formula  symmetry  experiment  method  V/N [Å^3/atom]
Ta2O5  I4/mmm  Ta2O5 (Pmmm): volume 12.73 Å³/atom (diffraction)  PET-OMAD-S+D3(BJ) (machine-learned potential)  18.7